Calculations on Ti2Nb2SeS (Imma) (+3.38% shear strain between [010] and [001]) with rVV10 yield a lowest optical phonon at the zone centre (negative if imaginary) of 66.48 cm⁻¹.

Calculations on antifluorite Li2O with HSE06 yield a volume of 7.9 Å³ per atom. As measured, it has a volume of 8.26 Å³/atom (diffraction).

With mBEEF, we obtain for CdAl4N4Te (#160) a formation energy of -1.15 eV per atom.

With PBEsol, we obtain for Ca8ZnAg3 (#89) a formation energy of -0.21 eV per atom.

With PBEsol, we obtain for MgPd2Ga (#123) an elastic constant C33 of 124.9 GPa, an elastic constant C44 of 71.67 GPa, a Drude plasma energy (mean over directions) of 7.417 eV, a Drude plasma energy (in the basal plane) of 7.484 eV, a Drude plasma energy (along c) of 7.282 eV and a resistivity times mean free path, ρλ (mean over directions) of 8.307 10⁻¹⁶ Ω m².

With MACE-MPA-0 (machine-learned potential), we obtain for NaLa2CsTe4 (#10) a shear modulus (Hill average) of 11.92 GPa, a Young's modulus (Hill average) of 29.98 GPa, a Poisson's ratio (Hill average) of 0.257, a longitudinal speed of sound in a polycrystal of 2.772 km/s, a transverse speed of sound in a polycrystal of 1.585 km/s and an elastic Debye temperature of 151.7 K.

With CAM-B3LYP+SOC, we obtain for K2InI5 (#5) (remark: without LO-TO splitting) a highest zone-center phonon frequency of 179 cm⁻¹.

Calculations on GaAl3P2Bi2 (#160) with N12 yield a lowest optical phonon at the zone centre (negative if imaginary) of 29.05 cm⁻¹.

Calculations on ZrTiPt2Si2 (#115) (biaxial ε∥ = -1.6%, (100) plane) with PBEsol yield a calculated smallest direct gap of 1.075 eV.

With r2SCAN+rVV10, we obtain for MnB2 (P63/mmc) a net magnetic moment of 0.61 μB per atom. As measured, MnB2 (AlB2 type, P6/mmm) has a saturation moment per atom of 0.0633 μB.

With PET-OMat-S (machine-learned potential), we obtain for Zr2CuP (#38) a bulk modulus of 139 GPa.

With PET-OMAD-S (machine-learned potential), we obtain for Si3GeSn2 (#119) (biaxial ε∥ = +1%, (001) plane) a volume of 25.2 Å³ per atom.

Calculations on YCoBN (P4/nmm) with PBEsol yield a calculated band gap of 0.00 eV.

Calculations on CsRb2InBrCl3 (#6) with r2SCAN yield a mean electron effective mass of 0.73 electron masses.

Calculations on Ga2Se2Te (#109) (biaxial ε∥ = +1.5%, (100) plane) with PBEsol yield an energy relative to the unstrained cell of 2.021 meV/atom and a mean in-plane stress, positive in tension of 0.752 GPa.

With r2SCAN, we obtain for K2Rb2SeTe (#160) a density of 2.814 g/cm³, a mean distance to the nearest neighbour of 3.451 Å, a lattice constant a of 5.752 Å, a lattice constant c of 28.15 Å, a mean distance from Rb to its 4 nearest neighbours of 3.523 Å and a mean distance from K to its 4 nearest neighbours of 3.522 Å.